Compound; Space group; Case; Functional; Remark; Result; measured
Cu3CrTe4; P-43m, cubic; -; DFT (r2SCAN); -; "shear modulus 16 GPa; Young's modulus (Y) 41 GPa"; -
monoclinic zirconium dioxide; P21/c, monoclinic; -; G0W0 with spin-orbit coupling; -; calculated VBM–CBM gap 5.57 eV; band gap 5.5 eV
Ir4Al13; C2/m, monoclinic; (001) surface plane; DFT (r2SCAN); -; surface energy 1.34 J m-2; -
Er5P4S; I4/m; -; DFT (r2SCAN); -; heat of formation -2.01 eV/atom; -
cesium aluminate; Fd-3m, cubic; (111) surface plane; DFT (r2SCAN); -; r2SCAN molecular adsorption energy of H2 -0.16 eV; -
Ga2Te3; Cc; -; the study of doping limits (r²SCAN, against HSE06's band edges); -; "upper limit of the Fermi level under n-type doping, measured down from the CBM 0.16 eV; p-type pinning level E_pin − E_VBM -0.19 eV"; -
Hf5Ir3; P6122, hexagonal; (0001) surface plane; DFT (r2SCAN); -; surface energy 1.98 J m-2; -
wurtz-stannite copper zinc silicon sulfide; -; -; QSGW with the vertex; -; Eg^dir (QSGW + vertex) 2.90 eV; smallest direct gap 3.39 eV (wurtz-stannite, single crystal, E perpendicular to c, extrapolated to 0 K, piezoreflectance)
Ba4Pd; P2/m, monoclinic; (101) surface plane; DFT (r2SCAN); -; surface energy 0.28 J m-2; -
VAl8; I4/mmm, tetragonal; -; DFT (r2SCAN); -; "site magnetic moment (max.) 1.76 μB; saturation magnetization 0.00 T; magnitude of the spin polarization at the Fermi level 0.00 %; energetic preference for ferromagnetism over the lowest-lying alternative ordering -22 meV per magnetic atom"; -
Sc2CuSe; Cmcm; -; r²SCAN+rVV10; -; "density 5.11 g/cm³; energy relative to the most stable decomposition products 20 meV/atom; cohesive energy 4.86 eV/atom; N(EF) 0.53 per eV per atom"; -
Zr2Ge; I4/mcm, tetragonal; (332) surface plane; DFT (LDA); -; surface energy 2.18 J m-2; -
BaCu9Ge4; I4/mcm; (001) surface; DFT (r2SCAN); -; WF 2.91 eV; -
Hf5Ru3; P4/mmm; (001) surface; RPBE; on the second side of (001), with the saddle 3.25 eV below the gas; dissociative adsorption barrier of gas-phase CO (RPBE) 0.00 eV; -
Sc6SbS4; Cmcm, orthorhombic; -; DFT (r2SCAN); -; magnetization M 0.00 μB per atom; -
Tm13In2; P-1, triclinic; -; DFT (r2SCAN); 4f levels left out; calculated VBM–CBM gap 0.00 eV; -
TlSmTe2; R-3m, rhombohedral; -; hybrid DFT (HSE06); 4f levels left out; "calculated direct band gap 1.82 eV; calculated band-gap energy (incl. SOC) 0.80 eV"; -
Ru2HfSi; Fm-3m; -; DFT (r2SCAN); -; "density 11.69 g/cm³; cohesive energy 6.75 eV/atom"; -
Y2HfN3; Immm, orthorhombic; -; DFT (r2SCAN); -; heat of formation -1.96 eV/atom; -
La2C2F; C2/m; -; DFT (r2SCAN); -; heat of formation -1.44 eV/atom; -
PbBi2S4; R-3m, rhombohedral; -; r²SCAN+rVV10; -; atomic volume 26.1 Å^3/atom; PbBi2S4 (Pnma): volume 24.86 Å³/atom (diffraction)
Mn2FeCr3O8; R-3m, rhombohedral; neutral Cr monovacancy (VCr); r²SCAN+U; -; vacancy-induced Δμ_tot 0.00 μB; -
Cu4TiTe4; P-43m, cubic; (111) surface plane; DFT (r2SCAN); may be polar; surface energy 0.39 J m-2; -
PmNiSi3; I4mm; -; DFT (r2SCAN); -; "density 5.88 g/cm³; energy relative to the most stable decomposition products 59 meV/atom; N(EF) 0.24 per eV per atom"; -
La2AlTe; Cmcm; (010) surface; DFT (r2SCAN); -; WF 3.46 eV; -
Ho2Cu2Zn; P4/mbm, tetragonal; (110) surface plane; DFT (r2SCAN); -; surface energy 1.29 J m-2; -
YInSe3; R3m, rhombohedral; -; perturbation theory for the dielectric response (r²SCAN); -; high-frequency relative permittivity used in polaron modelling 6.93; -
rutile SnO2; P42/mnm; (110) surface; r²SCAN+rVV10; -; "VBM depth below vacuum (semi-local functional) 8.23 eV; electron affinity Eea calculated with a semilocal XC functional 6.76 eV"; SnO2 (P42/mnm): ionisation energy 7.9 eV (valence band maximum relative to vacuum), electron affinity 4.8 eV
kesterite copper magnesium tin selenide; -; (213) surface plane; r²SCAN+rVV10; may be polar; surface energy 0.62 J m-2; -
RbBaVS4; P21/m, monoclinic; (001) surface plane; the study of adsorption in HSE06 (starting from r²SCAN+rVV10's structures); -; adsorption energy E_ads of H at the HSE06 level 0.22 eV; -
ScGe2; Cmcm; -; DFT (r2SCAN); -; magnetization M 0.00 μB per atom; -
hcp cobalt; -; (0001) surface plane; DFT (r2SCAN); -; WF 5.00 eV; work function 5.1 eV (hcp, (0001) face, 300 K, photoemission)